SevenNet-l3i5 (machine-learned potential) predicts that rhombohedral InGaAl2O6 (R3, #146) has a Voigt–Reuss–Hill shear modulus of 91.41 GPa, a modulus of elasticity (Hill average) of 237.0 GPa, a C11 of 355.9 GPa, a C12 of 149.7 GPa, a C13 of 106.3 GPa and a C33 of 316.5 GPa.
PET-OMAD-S (machine-learned potential) predicts that ZrC (Fm-3m) (on the lattice of TaC) has a Voigt–Reuss–Hill shear modulus of 209.9 GPa, a modulus of elasticity (Hill average) of 539.1 GPa, a C11 of 898.8 GPa, a C12 of 175.2 GPa, a C44 of 143.4 GPa and a polycrystalline Poisson's ratio ν (Hill average) of 0.284. In experiments on unstrained ZrC (cubic, Fm-3m), the shear modulus is 170 GPa (293 K, polycrystal average from single-crystal data), the Young's modulus is 407 GPa (polycrystal, 293 K) and the Poisson's ratio is 0.19.
GFN1-xTB (tight binding) predicts that GaP (gallium(III) phosphide) (at p = 4 GPa) has a Voigt–Reuss–Hill shear modulus of 41.88 GPa, a modulus of elasticity (Hill average) of 108.4 GPa, a C11 of 125.2 GPa, a C12 of 69.39 GPa and a C44 of 54.96 GPa. Measurements on GaP (F-43m) at ambient pressure find a shear modulus of 56 GPa (polycrystal, 298 K), a Young's modulus of 140 GPa, a C11 of 141.4 GPa (single crystal, 300 K) and a C44 of 70.33 GPa (single crystal, 300 K). Measurements on GaP (zinc blende, F-43m) at ambient pressure find a C12 of 62.03 GPa (300 K).
PET-OMAD-S (machine-learned potential) gives trigonal In2BPSb2 (P3m1, #156) a Voigt–Reuss–Hill shear modulus of 25.15 GPa, a modulus of elasticity (Hill average) of 66.05 GPa, a C11 of 85.29 GPa, a C12 of 36.62 GPa, a C13 of 41.52 GPa and a C33 of 131.9 GPa.
MACE-MPA-0 (machine-learned potential) predicts that SnSiO4 (C2) has a Voigt–Reuss–Hill shear modulus of 19.36 GPa and a modulus of elasticity (Hill average) of 48.94 GPa.
PET-MAD-S 1.6 (machine-learned potential) gives orthorhombic InScN2 (Pna21, #33) a Voigt–Reuss–Hill shear modulus of 47.88 GPa, a modulus of elasticity (Hill average) of 128.3 GPa, a ΔE (vs. P3m1 phase) of 3.30 meV/atom, a polycrystalline Poisson's ratio ν (Hill average) of 0.339, a polycrystalline longitudinal elastic wave velocity vl of 6.153 km/s and a speed of sound (shear waves, polycrystal) of 3.034 km/s.
MACE-MPA-0 (machine-learned potential) gives monoclinic Ga4AlBSb6 (Cm, #8) a Voigt–Reuss–Hill shear modulus of 26.02 GPa and a modulus of elasticity (Hill average) of 67.28 GPa.
GFN1-xTB (tight binding) predicts that Pb4SSeTe2 (Fmmm) has a Voigt–Reuss–Hill shear modulus of 48.65 GPa, a modulus of elasticity (Hill average) of 125.4 GPa, a highest Gamma-point phonon wavenumber of the calculated cell of 250.4 1/cm and an energy difference ΔE with respect to the Pmm2 ordered configuration of -10.23 meV/atom.
MACE-MPA-0 (machine-learned potential) predicts that cubic Nb6InPb (Pm-3, #200) has a Voigt–Reuss–Hill shear modulus of 57.83 GPa, a modulus of elasticity (Hill average) of 150.2 GPa, a C11 of 203.2 GPa, a C12 of 85.05 GPa and a C44 of 57.01 GPa.
PET-OMat-S (machine-learned potential) predicts that rhombohedral RuCoSi4 (R-3m, #166) has a Voigt–Reuss–Hill shear modulus of 44.68 GPa, a modulus of elasticity (Hill average) of 122.5 GPa, a C11 of 202.6 GPa, a C12 of 118.4 GPa, a C13 of 143.7 GPa and a C33 of 221.6 GPa.
PET-MAD-S 1.6 (machine-learned potential) gives rhombohedral CuPb4Se4S4 (R3m, #160) a Voigt–Reuss–Hill shear modulus of 14.95 GPa, a modulus of elasticity (Hill average) of 40.01 GPa, a C11 of 63.36 GPa, a C12 of 30.45 GPa, a C13 of 28.31 GPa and a C33 of 69.71 GPa.
PBEsol predicts that orthorhombic InAlPSb (Pmm2, #25) has a Voigt–Reuss–Hill shear modulus of 29.38 GPa, a modulus of elasticity (Hill average) of 75.71 GPa, a polycrystalline Poisson's ratio ν (Hill average) of 0.288, an empirically predicted hardness HV of 4.436 GPa and a polycrystalline longitudinal elastic wave velocity vl of 4.670 km/s.
PET-MAD-S 1.6 (machine-learned potential) gives delafossite CuInO2 (R-3m) a Voigt–Reuss–Hill shear modulus of 36.48 GPa, a modulus of elasticity (Hill average) of 100.3 GPa, a C11 of 177.2 GPa, a C12 of 77.46 GPa, a C13 of 109.7 GPa and a C33 of 332.9 GPa.
PET-OMat-S (machine-learned potential) gives monoclinic TiNbN2 (P2/m, #10) a Voigt–Reuss–Hill shear modulus of 119.3 GPa, a modulus of elasticity (Hill average) of 312.0 GPa, a polycrystalline Poisson's ratio ν (Hill average) of 0.307, a polycrystalline longitudinal elastic wave velocity vl of 7.951 km/s, a speed of sound (shear waves, polycrystal) of 4.195 km/s and a θD from elastic constants of 641.1 K.
GFN1-xTB (tight binding) gives CuPt-ordered AlGaAs2 (R3m) a Voigt–Reuss–Hill shear modulus of 28.96 GPa, a modulus of elasticity (Hill average) of 75.08 GPa and a ΔE (vs. Pmn21 phase) of -2.75 meV/atom.
MACE-MPA-0+D3(BJ) (machine-learned potential) gives rhombohedral BiSbSe3 (R3m, #160) a Voigt–Reuss–Hill shear modulus of 16.28 GPa, a modulus of elasticity (Hill average) of 42.41 GPa, a C11 of 70.57 GPa, a C12 of 27.45 GPa, a C13 of 25.46 GPa and a C33 of 38.98 GPa.